Computed values

Within DFT (PBE), K2CO3 (space group P63/mmc) (-1.5% uniaxial strain along [0001]) is found to have a frequency of the lowest Γ-point optical mode (negative values denote imaginary frequencies) of 44.88 cm^-1, an average ε$_∞$ of 2.272, a directionally averaged long-wavelength refractive index of 1.507 and a birefringence (n$_e$ − n$_o$) of -0.140. Measurements on unstrained K2CO3 (monoclinic) find a refractive index of 1.531 (at 589 nm, single value listed).

Sn$_2$Ge$_3$Si$_7$ (space group Cm) was studied in DFT (LDA), where its DOS within ~0.4 eV of E$_F$ equals 0.154 states/eV per atom.

Within DFT (PBEsol), SrPbHfTiO$_6$ (space group Pmmm) (remark: doubtful: it includes the strain energy of another functional's geometry) is found to have a formation enthalpy of -2.85 eV/atom.

Within DFT (PBEsol), Pb$_3$Zr$_2$Te$_7$ (space group I4/mmm) is found to have a formation enthalpy of -0.30 eV/atom.

GaAl2N3 (space group Immm) (+1.6% uniaxial strain along [100]) was studied in PBEsol+D3(BJ) (remark: doubtful), where its m$_e$* equals 0.37 m_e.

Cd$_2$SeTe (space group R3m) ((0001) in-plane biaxial strain of -2.4%) was studied in SevenNet-0 (machine-learned potential), where its E$_{strain}$ equals 6.016 meV/atom and its average in-plane stress (tensile positive) equals -1.286 GPa.

PbHfCl$_6$ (space group Pmma) was studied in DFT (LDA) (remark: doubtful), where its DOS within ~0.4 eV of E$_F$ equals 0.275 states/eV per atom.

NbO (space group Pm-3m) (-1% biaxial strain in the (001) plane) was studied in DFT (PBEsol), where its atomic volume equals 12.1 A^3/atom. Measurements on unstrained NbO (Pm-3m) find a volume of 12.44 Å³/atom (diffraction).

Ga$_3$N$_2$Sb (space group P3m1) (constrained to the Ga$_3$N$_2$As lattice) was studied in DFT (PBEsol), where its DOS within ~0.4 eV of E$_F$ equals 0.251 states/eV per atom.

Within DFT (PBE), Sc$_2$BiAlO$_6$ (space group R3) ([11$\bar{2}$0]–[0001] shear strain: +6.75%) is found to have a direction-averaged hole mass m$_h$ (harmonic mean) of 2.308 m_e, an E$_{strain}$ of 11.51 meV/atom and a shear stress of 4.412 GPa.

L10 PdFe was studied in CHGNet 0.3.0 (machine-learned potential) (remark: doubtful: it relaxed to a cell whose proportions differ from the given one's by over 8%), where its atomic volume equals 13.9 A^3/atom.

SnSiO4 (space group P21/c) was studied in GW (G0W0 from PBE), where its theoretical bandgap equals 4.15 eV.